First-principles data

W3Ni2 (C2/m)
functional: HSE06
K_0: 289 GPa

Mg5S3SeTe (Imm2), +6.75% shear strain between [100] and [010]
functional: PET-OMat-S+D3(BJ) (machine-learned potential)
energy relative to the unstrained structure: 3.812 meV per atom
tangential stress: 0.739 GPa

TaMoSe2Te2 (P3m1), +0.8% biaxial strain in the (0001) plane
functional: r2SCAN+rVV10
lattice constant a: 3.524 Å
unit cell dimension c: 13.56 Å
theoretical density: 7.861 g/cm3
average nearest-neighbor distance: 2.637 Å
d_min(Mo–first shell): 2.569 Å
d_max from Mo to its first coordination shell: 2.727 Å

SrHfPd2 (P4/mmm)
functional: rVV10
volume per atom: 22.3 Å3/atom

BaBiO2I (I4mm), [100]–[001] shear strain: +6.75%
functional: r2SCAN
energy relative to the unstrained structure: 4.843 meV per atom
tangential stress: 0.910 GPa

herzenbergite (tin(II) sulfide), external pressure of 2 GPa
functional: PBEsol
lowest ω_opt(Γ) (< 0 if imaginary): 37.91 cm^-1
directionally averaged lattice thermal conductivity κ_L at 300 K: 2.495 W/m·K
isotropic average of the lattice thermal conductivity tensor at 300 K in the absence of isotopic disorder: 2.539 W/m·K
experiment: SnS (Pnma) at ambient pressure: thermal conductivity = 2.42 W/(m K) (single crystal, 300 K, light flash and DSC)

Y2CuIn (Fm-3m)
functional: PBEsol
electronic DOS in a window of about ±0.2 eV centered on the Fermi energy: 0.879 states/eV per atom
average v_F: 2.176 10⁵ m/s
Hill shear modulus: 29.68 GPa
VRH-averaged elastic modulus E: 77.98 GPa
elastic stiffness constant C11: 96.96 GPa
elastic stiffness constant C12: 56.13 GPa

Ti2InC (R3m)
functional: vdW-DF2
electronic DOS in a window of about ±0.2 eV centered on the Fermi energy: 0.377 states/eV per atom
average v_F: 3.791 10⁵ m/s

Sc3GaN4 (Pmmm), (010) plane strained biaxially by +2.4%, remaining dimensions unchanged
functional: r2SCAN
average nearest-neighbor distance: 2.241 Å
d_min(Sc–first shell): 2.243 Å
d_max from Sc to its first coordination shell: 2.300 Å

galena (lead sulphide), +1% [110] uniaxial strain, lateral dimensions fixed
functional: HSE06
average nearest-neighbor distance: 2.984 Å
d_min(S–first shell): 2.984 Å
d_max from S to its first coordination shell: 2.999 Å

CaSrSb2As2 (Pm)
functional: PBEsol
avg. NN distance at the Ca site (10 neighbors): 3.223 Å

Au2InSn (R3m)
functional: HSE03
calculated electronic band gap: 0.00 eV

Al4PAs3 (R3m), external pressure of 4 GPa
functional: r2SCAN
lowest ω_opt(Γ) (< 0 if imaginary): 62.92 cm^-1
directionally averaged lattice thermal conductivity κ_L at 300 K: 65.18 W/m·K
κ_L perpendicular to c at 300 K: 72.29 W/m·K
isotropic average of the lattice thermal conductivity tensor at 300 K in the absence of isotopic disorder: 65.18 W/m·K

AgAuZnSiSe4 (I-4)
functional: r2SCAN
calculated electronic band gap: 0.45 eV

LaBi2O4Br (P4/mmm), +1.6% [100] uniaxial strain, lateral dimensions fixed
functional: PBEsol
lowest ω_opt(Γ) (< 0 if imaginary): 47.46 cm^-1
mean electronic dielectric constant ε_∞: 6.204
long-wavelength refractive index n_∞ averaged over polarisation directions: 2.491

CoPtF6 (R-3), (10-10) biaxial strain, ε = -0.8%
functional: r2SCAN+rVV10
magnetization M: 0.38 μ_B/atom

chalcopyrite cadmium tin arsenide (I-42d), (110) biaxial strain, ε = -0.8%
functional: HSE06
calculated min. direct gap: 0.318 eV
energy relative to the unstrained structure: 1.320 meV per atom
mean in-plane stress σ_∥ (positive = tensile): -0.863 GPa
experiment: unstrained CdSnAs2 (chalcopyrite, I-42d): band gap = 0.26 eV

In3GaAlP5 (R3m), fixed In3GaAlAs5 cell
functional: HSE06
calculated electronic band gap: 1.07 eV

SnCu (Cmcm)
functional: TPSS
electronic DOS in a window of about ±0.2 eV centered on the Fermi energy: 0.350 states/eV per atom
average v_F: 10.82 10⁵ m/s

TaVPt6 (Cmmm)
functional: PBEsol+SOC
magnetization M: 0.08 μ_B/atom

D03 triiron aluminide
functional: AM05
lowest ω_opt(Γ) (< 0 if imaginary): 231.4 cm^-1

CaPb3F8 (Pm-3m)
functional: rSCAN
electron effective mass m*: 1.89 mₑ

Zr3C2 (R-3c)
functional: BLYP
enthalpy of formation: -0.73 eV/atom

SrSnAs (Cmcm)
functional: HSE06
calculated electronic band gap: 0.00 eV

LiCd2GaS4 (I-42m), (001) biaxial strain, ε = -3%
functional: HSE06
volume per atom: 22.3 Å3/atom

LiTaSe2 (P-6m2)
functional: r2SCAN
calculated min. direct gap: 1.654 eV

wurtzite BeO (P63mc), +1% uniaxial strain along [1-100]
functional: r2SCAN
static relative permittivity: 7.0
experiment: unstrained BeO (P63mc): static permittivity = 6.4 (ceramic, 298 K)

MgHgZn2TeSe3 (Cm)
functional: SevenNet-0 (machine-learned potential)
polycrystalline shear wave velocity: 1.689 km/s
Debye temperature from elastic constants: 186.9 K

InGa3As2N2 (Pm)
functional: PET-OMAD-S (machine-learned potential)
K_0: 95 GPa

In3Se (R-3m)
functional: LAK
enthalpy of formation: -0.29 eV/atom

Li3As (lithium arsenide) (P63/mmc)
functional: PBEsol+D3+SOC
calculated electronic band gap: 0.44 eV

HfZnGa2 (P4/mmm)
functional: LDA
K_0: 127 GPa